- CaTlO6I (P312): DFT (PBEsol) average volume per atom 14 Å³/atom
- 2-MnP4: DFT (LDA) average volume per atom 14 Å³/atom [experimental value: volume 14.61 Å³/atom (diffraction)]
- MoPtCu (P-6m2): DFT (r2SCAN) average volume per atom 14 Å³/atom
- Rb2LaBiS4 (P2/m, No. 10), at 4 gigapascals: PET-OMat-S (machine-learned potential) average volume per atom 28 Å³/atom